| crystal | space group | system | experiment | theory | remark | result |
|---|---|---|---|---|---|---|
| L12 YPd3 | Pm-3m | neutral Y vacancy, 32-atom cell | - | DFT-HSE06 | - | density of states within about 0.4 eV of the Fermi level 0.389 states/eV per atom |
| δ-AuSn | P63/mmc | Si substituting for Sn, 12.5% Si | - | DFT-r2SCAN | - | density of states within about 0.4 eV of the Fermi level 0.347 states/eV per atom |
| Zr2O | P-3m1 | (11-20) facet, 6.5 Å slab | - | DFT-PBEsol | - | calculated band gap 0.00 eV |
| PdPtSi | Pm | substitutional Ga on the Pt site (site 1 of 3), 1 out of 12 | - | OFR2 | doubtful: it includes the strain energy of another functional's geometry | substitution energy 1.96 eV |
| Mg3Pb3S4Se2 | C2 | neutral Se-on-S antisite (3-fold site), 36-atom cell, from the pure elements | - | DFT-r2SCAN | - | formation energy 0.21 eV |
| Mn2Se3 | R-3 | - | - | DFT-PBEsol | - | density 6.490 g/cm³; mean distance to the nearest neighbour 2.453 Å; lattice constant a 6.117 Å; lattice constant c 16.43 Å; mean distance from Mn to its 6 nearest neighbours 2.470 Å |
| YbNi | - | thin (010)-oriented layer, thickness ~10 Å, Ag replacing the outermost Ni atoms | - | DFT-r2SCAN | - | work function 3.36 eV |
| AuScBaSe3 | Cmcm | substitutional Pb on the Ba site, 1 out of 6 | - | r²SCAN+rVV10 | - | calculated widest gap near the Fermi level 1.096 eV; calculated gap between filled and empty levels 1.096 eV |
| In4GaAl2P7 | Imm2 | Se substituting for P (site 3 of 7), 1 in 14 | - | DFT-r2SCAN | - | lattice constant a 4.088 Å; lattice constant b 4.045 Å; lattice constant c 40.12 Å; mean distance from the doped site to its 4 nearest neighbours 2.627 Å; change in volume per atom 1.486 % |
| ordered TaWS3.5Te0.5 | P3m1 | substitutional Al on the W site (next to 3 S and 3 Te), 1 out of 8 | - | r²SCAN+D3(BJ) | doubtful: the cells may differ in a second way, such as a distortion that only some of them made, so their differences needn't come from the stated change | substitution energy 1.89 eV |
| ZnPtSr2 | P2_1/m | (0 1 0) facet, 6.6 Å slab | - | DFT-HSE06 | doubtful: it includes the strain energy of another functional's geometry | surface energy 0.62 J/m² |
| Mo3TiSe4Te4 | P3m1 | neutral Te antisite on the Se site (site 4 of 4), simulation box of 36 atoms | - | rVV10 | - | calculated gap between filled and empty levels 0.000 eV |
| YScSe2 | R3m | (11-20) surface, 3.8 Å film | - | r²SCAN+SOC | - | density of states within about 0.2 eV of the Fermi level 0.820 states/eV per atom |
| MoBi2O6 | Aea2 | - | MoBi2O6 (orthorhombic Aurivillius, Pca21): band gap 2.56 eV (powder, UV-vis diffuse reflectance) | DFT-HSE06 | - | calculated band gap 3.10 eV |
| Au9Ti | C2/m | (0 1 0) facet, 8.0 Å slab | - | DFT-r2SCAN | - | calculated band gap 0.00 eV |
| Bi2PdCa6 | P-62m | (10-10) facet, 14.5 Å slab | - | DFT-r2SCAN | - | surface energy 0.53 J/m² |